Computed values

ordered Hg₀.₅Zn₀.₅Se₀.₂₅Te₀.₇₅ in No. 115, vanadium atom occupying a Zn lattice site, site fraction 1/8; LDA (remark: doubtful: it includes the strain energy of another functional's geometry); substitution energy: 1.43 eV
ordered W₀.₆₂₅Mo₀.₃₇₅ in No. 123; r²SCAN; lattice constant a: 3.162 Å; lattice constant c: 12.65 Å; density: 15.85 g/cm³; mean distance to the nearest neighbour: 2.737 Å; shortest distance between two atoms: 2.736 Å
ordered AlP₀.₆As₀.₄ (010) in No. 8, 7.8 Å slab; mBEEF; ionization potential: 6.09 eV
GeRhSi₂Sr in No. 107, As atom occupying a Si lattice site, site fraction 1/10; BLYP; density of states within about 0.4 eV of the Fermi level: 0.357 states/eV per atom
Pb4SSe2Te in P2/m, neutral Pb-on-Te antisite, 32-atom cell, from the pure elements; GGA-PBEsol (remark: doubtful); defect formation energy: 2.38 eV
ordered Cs₀.₈K₀.₂H, thin film exposing the (112̄0) face, around 9 Å in thickness, indices relative to the ordered structure's axes, outermost Cs exchanged for Rb; HSE06; electron affinity: 0.77 eV
ordered HgSe₀.₁₂₅Te₀.₈₇₅ in No. 111, Bi atom occupying a Te lattice site (site 2 of 4), site fraction 1/14; r2SCAN+SOC (remark: doubtful: it includes the strain energy of another functional's geometry); substitution energy: 1.03 eV
BHf₃Se₃ in No. 11, neutral B-on-Se antisite (5-fold site), 28-atom supercell, elemental reference states; LDA (remark: doubtful: it includes the strain energy of another functional's geometry); defect formation energy: 4.80 eV
Cu₂MgPtSc₄ in No. 166; WC (remark: doubtful: it includes the strain energy of another functional's geometry); energy of formation: -0.45 eV per atom
CoNi₂Pt₂Si₄ (112̄0) in No. 156, 3.9 Å slab; vdW-DF2; density of states within about 0.2 eV of the Fermi level: 0.769 states/eV per atom
Br₂Li₄O (100) in No. 139, 3.9 Å slab; WC (remark: doubtful: it includes the strain energy of another functional's geometry); surface energy: 0.36 J/m²
Ag in Im-3m; WC; volume: 16.8 Å³ per atom [experiment: Ag (Fm-3m): volume = 17.05 Å³/atom (293 K, diffraction)]